First-principles data

At the DFT (PBE) level, Mn2Ni2SiGe (Pmc21) shows a lattice constant a of 3.603 Å, a lattice constant b of 7.005 Å and a lattice constant c of 5.928 Å.
According to DFT (PBEsol), CdZnGa4O8 (F-43m) has a lattice constant a of 8.503 Å, a density of 6.317 g/cm³, a mean distance to the nearest neighbour of 2.005 Å, a shortest distance from Ga to its first shell of neighbours of 1.985 Å and a longest distance from Ga to its first shell of neighbours of 2.031 Å.
According to DFT (PBEsol), α-Si$_{3}$N$_{4}$ ((11$\bar{2}$0)-plane biaxial strain: -0.5%) has a lattice constant a of 7.749 Å, a lattice constant c of 5.605 Å, a density of 3.183 g/cm³, a mean distance to the nearest neighbour of 1.728 Å, a shortest distance from N to its first shell of neighbours of 1.720 Å and a longest distance from N to its first shell of neighbours of 1.749 Å. Measurements on unstrained Si3N4 (α, P31c) find a density of 3.2 g/cm³ (300 K). Measurements on unstrained Si3N4 (α, hexagonal, P31c) find a = 7.8 Å.
According to DFT (r2SCAN), NbW$_{2}$CN$_{2}$ (P3m1) (at p = 2 GPa) has a lattice constant a of 3.088 Å, a lattice constant c of 18.10 Å, a density of 11.12 g/cm³ and a mean distance to the nearest neighbour of 1.962 Å.
At the DFT-LDA level, ZnAl$_{2}$S$_{2}$Se$_{2}$ (Cmm2) shows a lattice constant a of 7.362 Å, a lattice constant b of 7.498 Å, a lattice constant c of 5.366 Å, a density of 3.828 g/cm³ and a mean distance to the nearest neighbour of 2.311 Å.
According to DFT (PBEsol), ordered Hf$_{0.25}$Zr$_{0.75}$O$_{2}$ (P$\bar{4}$m2) has a lattice constant a of 3.580 Å, a lattice constant c of 10.34 Å, a density of 7.272 g/cm³, a mean distance to the nearest neighbour of 2.072 Å, a shortest distance from O to its first shell of neighbours of 2.068 Å and a longest distance from O to its first shell of neighbours of 2.074 Å.
At the DFT (PBEsol) level, MnCoNi$_{6}$ (P4/mmm) shows a lattice constant a of 3.486 Å, a lattice constant c of 7.003 Å, a density of 9.095 g/cm³, a mean distance to the nearest neighbour of 2.448 Å, a shortest distance from Mn to its first shell of neighbours of 2.465 Å and a longest distance from Mn to its first shell of neighbours of 2.498 Å.
At the DFT (PBE) level, IrCo2Ni (P3m1) (+1% uniaxial strain along [1-100]) shows a lattice constant a of 2.634 Å, a lattice constant c of 16.33 Å, a density of 12.57 g/cm³, a mean distance to the nearest neighbour of 2.496 Å, a shortest distance from Ir to its first shell of neighbours of 2.600 Å and a longest distance from Ir to its first shell of neighbours of 2.634 Å.
At the DFT (PBE) level, YAl$_{4}$BN$_{6}$ (P3m1) (at p = 6 GPa) shows a lattice constant a of 3.112 Å, a lattice constant c of 15.28 Å, a density of 3.778 g/cm³, a mean distance to the nearest neighbour of 1.837 Å, a shortest distance from B to its first shell of neighbours of 1.499 Å and a longest distance from B to its first shell of neighbours of 1.499 Å.
At the DFT (PBEsol) level, WMo$_{2}$N$_{3}$ (P$\bar{3}$m1) ((0001)-plane biaxial strain: +1%) shows a lattice constant a of 2.858 Å, a lattice constant c of 16.96 Å, a density of 11.57 g/cm³, a mean distance to the nearest neighbour of 2.167 Å, a shortest distance from N to its first shell of neighbours of 2.162 Å and a longest distance from N to its first shell of neighbours of 2.187 Å.
At the DFT (PBE) level, rock salt TiN (-2.4% strain applied along the [111] axis) shows a lattice constant a of 4.232 Å, a density of 5.426 g/cm³, a mean distance to the nearest neighbour of 2.116 Å, a shortest distance from Ti to its first shell of neighbours of 2.116 Å, a longest distance from Ti to its first shell of neighbours of 2.116 Å and a mean transverse strain of 0.634 %. In experiments on unstrained TiN (Fm-3m), a = 4.244 Å. In experiments on unstrained TiN (face-centred cubic, Fm-3m), the density is 5.43 g/cm³.
According to DFT (r2SCAN), 10H-SiC (P3m1) (+2% strain applied along the [1$\bar{1}$00] axis) has a lattice constant a of 3.121 Å, a lattice constant c of 25.14 Å, a density of 3.177 g/cm³, a mean distance to the nearest neighbour of 1.890 Å, a shortest distance from Si to its first shell of neighbours of 1.889 Å and a longest distance from Si to its first shell of neighbours of 1.909 Å. Experimentally, unstrained SiC (10H, P3m1) has a = 3.08, c = 25.18 Å. Experimentally, unstrained SiC (4H, P63mc) has a density of 3.21 g/cm³.
According to DFT (PBEsol), LiCuClBr (P3m1) has a lattice constant a of 3.876 Å, a lattice constant c of 6.417 Å, a density of 3.696 g/cm³ and a mean distance to the nearest neighbour of 2.359 Å.
According to DFT (PBEsol), NiAs-type BaO has a lattice constant a of 3.746 Å, a lattice constant c of 6.538 Å, a density of 6.410 g/cm³, a mean distance to the nearest neighbour of 2.711 Å, a shortest distance from Ba to its first shell of neighbours of 2.711 Å and a longest distance from Ba to its first shell of neighbours of 2.711 Å. In the lab, BaO (Fm-3m) shows a density of 5.992 g/cm³.
According to DFT-LDA, WMo3N4 (P-3m1) (-1% uniaxial strain along [1-100]) has a lattice constant a of 2.797 Å, a lattice constant c of 11.28 Å, a density of 11.39 g/cm³, a mean distance to the nearest neighbour of 2.141 Å, a shortest distance from N to its first shell of neighbours of 2.137 Å and a longest distance from N to its first shell of neighbours of 2.161 Å.
According to DFT (r2SCAN), KCaCO3F (P-6m2) (-1% biaxial strain in the (0001) plane) has a lattice constant a of 5.035 Å, a lattice constant c of 4.490 Å, a density of 2.665 g/cm³, a mean distance to the nearest neighbour of 1.773 Å, a shortest distance from K to its first shell of neighbours of 2.767 Å and a longest distance from K to its first shell of neighbours of 2.907 Å. In experiments on unstrained KCaCO3F (P-6m2), a = 5.097, c = 4.455 Å.
At the DFT (PBEsol) level, Sb$_{2}$Te$_{3}$ (Immm) shows a lattice constant a of 4.304 Å, a lattice constant b of 6.238 Å, a lattice constant c of 22.79 Å, a density of 6.799 g/cm³ and a mean distance to the nearest neighbour of 3.068 Å. Experiment gives Sb2Te3 (tellurantimony, R-3m) a density of 6.511 g/cm³ (calculated from cell, X-ray).
At the DFT (PBE) level, Pt$_{3}$Zn$_{3}$AlSn (Amm2) (at p = 6 GPa) shows a lattice constant a of 4.172 Å, a lattice constant b of 7.210 Å, a lattice constant c of 8.156 Å, a density of 12.55 g/cm³, a mean distance to the nearest neighbour of 2.598 Å and a shortest distance from Pt to its first shell of neighbours of 2.526 Å.
According to DFT (PBEsol), ordered Sn$_{0.5}$Ge$_{0.25}$Si$_{0.25}$O$_{2}$ (P2/m) ((001)-plane biaxial strain: -1%) has a lattice constant a of 4.499 Å, a lattice constant b of 2.979 Å, a lattice constant c of 9.215 Å, a density of 6.268 g/cm³, a mean distance to the nearest neighbour of 1.879 Å and a shortest distance from Ge to its first shell of neighbours of 1.891 Å.
At the DFT (PBEsol) level, HfZrNbN3 (P3m1) shows a lattice constant a of 3.160 Å, a lattice constant c of 7.762 Å, a density of 10.01 g/cm³, a mean distance to the nearest neighbour of 2.220 Å, a shortest distance from N to its first shell of neighbours of 2.206 Å and a longest distance from N to its first shell of neighbours of 2.287 Å.
At the DFT (PBEsol) level, CaCoSi$_{2}$O$_{6}$ (C2/c) (+1% strain applied along the [010] axis) shows a lattice constant a of 9.836 Å, a lattice constant b of 8.928 Å, a lattice constant c of 5.177 Å, a density of 3.806 g/cm³, a mean distance to the nearest neighbour of 1.736 Å and a shortest distance from Ca to its first shell of neighbours of 2.318 Å. In the lab, CaCoSi2O6 (C2/c) shows a = 9.806, b = 8.95, c = 5.243 Å (single crystal, single-crystal X-ray diffraction, on the paper's own axes).
At the DFT (r2SCAN) level, Ba3SrH6N2Se12 (P-6) (at 2 GPa) shows a lattice constant a of 8.382 Å, a lattice constant c of 8.863 Å, a density of 4.562 g/cm³, a mean distance to the nearest neighbour of 1.893 Å, a shortest distance from Ba to its first shell of neighbours of 3.288 Å and a longest distance from Ba to its first shell of neighbours of 3.741 Å.
At the DFT (PBE) level, FeCoW$_{2}$O$_{8}$ (P2) ((001)-plane biaxial strain: +3%) shows a lattice constant a of 4.841 Å, a lattice constant b of 5.909 Å, a lattice constant c of 4.865 Å, a density of 7.284 g/cm³, a mean distance to the nearest neighbour of 1.903 Å and a shortest distance from Co to its first shell of neighbours of 2.066 Å.
According to DFT (PBEsol), ordered W$_{0.25}$Mo$_{0.75}$ (P2/m) has a lattice constant a of 2.720 Å, a lattice constant b of 4.438 Å, a lattice constant c of 5.200 Å, a density of 12.67 g/cm³, a mean distance to the nearest neighbour of 2.713 Å and a β of the conventional cell of 100.1 °.